DFT results

According to GGA-PBEsol, cubic IrZr3 [Pm-3n] (lattice parameters set to Nb3Ir values) has a compression modulus of 258 GPa.

According to HSE, tetragonal WTiCs2N4 [I-4] has a ΔEf of -0.8 eV/atom.

At the GGA-PBEsol level, NpNi2Si2 [I4/mmm] (+0.75% biaxial strain in the (110) plane) shows a magnetic moment of 0.0 Bohr magnetons per atom.

At the r²SCAN level, tetragonal Cd2Pb3S5 [I4/mmm] (under biaxial strain of -0.75% in the (100) plane) shows a V/N of 24 Å3/atom.

According to PET-OMat-S (machine-learned potential), tetragonal Sn4Fe5Si [P4/mmm] has a compression modulus of 111 GPa.

At the WC level, orthorhombic sodium iron trifluoride (NaFeF3) [Cmcm] (uniaxial strain ε = +2% along [010]) shows a magnetic moment of 0.8 Bohr magnetons per atom.

At the r²SCAN level, monoclinic Mo10W [C2/m] shows a unit-cell parameter a of 9.957 Å, a b lattice parameter of 3.157 Å, a unit cell dimension c of 11.36 Å, a ρ of 11.02 g/cm3, a nearest-neighbor distance averaged over all atoms of 2.728 Å and a β angle of the conventional unit cell of 105.2 degrees.

According to r²SCAN, Mg4Pd3Cu [Cmcm] has a V/N of 16 Å3/atom.

At the SCAN level, hexagonal SnNi2Zr [P6_3/mmc] (lattice parameters set to ZrNi2Ge values) shows a near-Fermi-level density of states (DOS, window half-width ≈ 0.2 eV) of 0.680 states/eV per atom.

At the HSE level, Mg2Y6N [Fm-3m] (-1.6% biaxial strain in the (001) plane) shows a near-Fermi-level density of states (DOS, window half-width ≈ 0.2 eV) of 0.544 states/eV per atom, an energy relative to the unstrained structure of 4.454 meV atom⁻¹ and a mean in-plane stress σ∥ (positive = tensile) of -1.711 GPa.

At the GLLB-SC level, defect chalcopyrite HgGa2Se4 [I-4] (+1% uniaxial strain along [001]) shows a calculated bandgap of 1.8 eV. Measurements on unstrained HgGa2Se4 (I-4) find a band gap of 1.95 eV.

According to SevenNet-l3i5 (machine-learned potential), Ba6SnO8 [Fm-3m] has an aggregate compressional wave velocity VP of 4.678 km/s, an aggregate shear-wave velocity VS of 2.630 km/s and a ΘD (elastic) of 312.5 K.

At the SCAN+rVV10 level, InAlO3 [R3c] (-1.5% biaxial strain in the (0001) plane, other dimensions held) shows a hole effective mass mh* harmonically averaged over directions of 2.260 m₀, an energy relative to the unstrained structure of 9.491 meV atom⁻¹ and a mean in-plane stress σ∥ (positive = tensile) of -9.362 GPa.

According to r²SCAN, triclinic SnHf3Cd4O12 [P-1] (uniaxial strain ε = -1.5% along [001]) has a median energy of optical excitations of 8.556 eV, an energy relative to the unstrained structure of 2.482 meV atom⁻¹ and a σ (uniaxial, tension positive) of -4.162 GPa.

According to PET-MAD-S 1.6 (machine-learned potential), rhombohedral MgBaF2 [R-3m] has a C44 of 26.34 GPa, a Hill-averaged Poisson ratio of 0.342, an aggregate compressional wave velocity VP of 4.544 km/s, an aggregate shear-wave velocity VS of 2.227 km/s and a ΘD (elastic) of 259.2 K.

According to vdW-DF3-opt1, tetragonal Cu3Pt4W [I4/mmm] (remark: doubtful: it includes the strain energy of another functional's geometry) has a ΔEf of -0.2 eV/atom.

At the HSE level, orthorhombic AlCoNO [Pmc2_1] (remark: not the ground state) shows a V/N of 11 Å3/atom.

According to HSE, orthorhombic AlHg2CsTe4 [I222] has a calculated bandgap of 2.2 eV.

According to LDA, monoclinic TiHf2Te6 [C2/m] has a near-Fermi-level density of states (DOS, window half-width ≈ 0.2 eV) of 0.358 states/eV per atom.

According to HISS, monoclinic Pd3Au4Mn2 [C2/m] (remark: not the ground state) has a near-Fermi-level density of states (DOS, window half-width ≈ 0.2 eV) of 0.263 states/eV per atom, a spin polarization near the Fermi level of -6.48 % and a maximum atom-resolved spin moment of 4.601 μB.

At the GGA-PBEsol level, rhombohedral V6CSb [R-3] shows a calculated bandgap of 0.0 eV.

According to PET-OMat-S (machine-learned potential), Cr2TiW2N5 [P-6m2] (P-6m2 order with 0% unlike pairs) has a V/N of 10 Å3/atom.

According to HSE12s, monoclinic CdCs2SbH [P2_1/m] has a calculated bandgap of 1.9 eV.

At the vdW-DF3-opt2 level, La2Ru3CoGa4 [P-4m2] shows a V/N of 18 Å3/atom.